Calculations on a neutral missing Te atom in HgCd₂Se₂Te (Cm) (36-atom cell, from the pure elements) with HSE06 yield a formation enthalpy of 2.0 eV.
Calculations on K2NiF4-type SnBa₂O₄ with HSE06 yield an a-axis lattice constant of 4.154 Å, a lattice parameter c of 13.26 Å, a density of 6.637 g/cm³, an avg. NN distance rNN of 2.229 Å and a mean separation ⟨d⟩ between barium and its 9 closest neighbors of 2.861 Å. Experiment gives SnBa2O4 (I4/mmm) a = 4.13, c = 13.27 Å (diffraction). Experiment gives SnBa2O4 (I4/mmm) a density of 6.4 g/cm³ (nanostructure, experimental, nanocrystalline powder, hydrostatic in toluene).